First-principles data

crystal; space group; functional; remark; cell volume per atom [Å^3/atom]; experiment
In4TeS3; Fmm2; HSE06 hybrid DFT; -; 28.3; -
Ba3Al2Bi4; C2/m; r2SCAN meta-GGA; -; 37.0; -
Hf4MoIr3; Fmmm; r2SCAN meta-GGA; -; 17.3; -
ZnBa₂H₆; No. 69; r2SCAN meta-GGA; -; 13.7; -
CuLuO₂; No. 166; DFT (PBEsol); -; 14.3; -
Al₄Pt₄NiCoTi₂; No. 8; DFT (PBEsol); -; 13.9; -
W5Ag3; Immm; r2SCAN meta-GGA; -; 16.2; -
PtCoRh4Al6; Amm2; DFT (PBEsol); -; 13.1; -
SnSrBaO₄; No. 63; rigid-ion Morse (force field); -; 15.7; -
SnHfTe₂; No. 99; rev-vdW-DF2; -; 27.4; -
tetragonal strontium molybdate(VI); -; HSE06 hybrid DFT; -; 14.8; volume 14.64 Å³/atom (298 K, diffraction)
cubic dimagnesium germanide; -; r2SCAN0; -; 21.2; -
ZnMn₂Zr₃; No. 123; SevenNet-l3i5 (machine-learned potential); -; 17.5; -
Zr2TiCu; P4/mmm; DFT (PBEsol); -; 18.1; -
ordered Sr₂.₅Ca₀.₅Sn₅; No. 38; SevenNet-0 (machine-learned potential); -; 31.5; -
ZnSr₂P₂; No. 72; r2SCAN meta-GGA; -; 25.1; -
Ni₇TaAs₂; No. 139; DFT (PBEsol); -; 12.6; -
MnSbS₂Cl; No. 62; r2SCAN meta-GGA; not the ground state; 22.5; -
In₃AlAu₄Ti₄; No. 44; r2SCAN meta-GGA; -; 17.9; -
HfTeSe₄; No. 12; r2SCAN+D3(BJ); -; 26.7; -
PdPt₄La; No. 191; r2SCAN-L; -; 19.0; -
Ga₆In₃AlP₁₀; No. 1; MACE-MPA-0+D3(BJ) (machine-learned potential); -; 21.9; -
Ba2Ga6SiGe; Amm2; DFT (PBEsol); -; 22.0; -
GaNaSe₂; No. 122; DFT (PBEsol); -; 26.3; -
ordered CdS₀.₅Te₀.₅; No. 160; Stillinger-Weber (force field); -; 29.1; -
Mg2ZnCdS3Se; P4/mmm; DFT (PBEsol); -; 18.5; -
VCo5Cu2; I4/mmm; DFT (PBEsol); doubtful; 10.7; -
Ga (elemental gallium); No. 63; MACE-MPA-0 (machine-learned potential); -; 19.1; volume 18.68 Å³/atom (257 K, diffraction)
Cu₂Pd₃; No. 123; EAM (force field); -; 13.7; -
BaTeO₄ (barium tellurate); No. 14; SevenNet-l3i5+D3(BJ) (machine-learned potential); -; 17.2; volume 16.71 Å³/atom (295 K, diffraction)
PtMg₂Sr; No. 160; r2SCAN meta-GGA; -; 26.3; -
Hf₃S₂Se₃Te; No. 8; r2SCAN+D3(BJ); -; 25.6; -